Computed values

hybrid DFT (HSE06) run on Sb₂Se₂Te, 2D sheet, biaxially strained in plane by +3% (remark: doubtful) finished: conduction band minimum below the vacuum level = 5.3 eV
DFT-LDA run on CuGaO₂ in #156 finished: calculated band-gap energy = 0.0 eV; vs experiment: CuGaO2 (delafossite): optical gap 3.6 eV (direct absorption edge)
DFT (PBEsol) run on Ta₃Se₄ in #12 finished: electronic density of states near the Fermi level (within about 0.2 eV) = 0.486 states/eV per atom
DFT (PBEsol) run on SnGe₃S₄ in #6, -1% uniaxial strain parallel to [100] finished: mean atomic volume = 21 Å³ per atom
GFN1-xTB (tight binding) run on In₂AlP₂As in #156 finished: lowest zone-centre optic mode frequency (negative when imaginary) = 25.18 cm^-1
PET-OMat-S (machine-learned potential) run on Co₃Mn₂S₂ in #166, (0001) in-plane biaxial strain of -4.5% finished: mean atomic volume = 13 Å³ per atom
DFT (r2SCAN) run on Heusler MnCo₂Ge finished: Debye temperature from elastic constants = 513.6 K
DFT (r2SCAN) run on B2 LuAu in Pm-3m, +1% biaxial strain in the (001) plane finished: mean atomic volume = 22 Å³ per atom; vs experiment: unstrained LuAu (Pm-3m): volume 21.35 Å³/atom (diffraction)
DFT (PBE) run on Nb3CN2 in P-6m2, -4.5% biaxial strain in the (0001) plane finished: electronic density of states near the Fermi level (within about 0.2 eV) = 0.367 states/eV per atom, strain energy per atom = 107.5 meV atom⁻¹, mean biaxial stress (tension positive) = -37.00 GPa
DFT (PBE) run on NiSe, 2D sheet finished: work function Φ = 4.6 eV
DFT (PBE) run on Ru₃IrCo₃ in #156, -1% uniaxial strain parallel to [0001] finished: unit cell dimension a = 2.678 Å, cell parameter along the c axis = 28.73 Å, mass density = 12.51 g cm⁻³, mean nearest-neighbour distance = 2.538 Å, minimum first-shell distance around Ru = 2.526 Å, largest Ru–ligand distance in the first coordination shell = 2.678 Å
DFT (r2SCAN) run on Ta3VN4O4 in Cm, +3% uniaxial strain along [010] finished: largest Ta–ligand distance in the first coordination shell = 2.271 Å, strain averaged over the two transverse directions = -0.810 %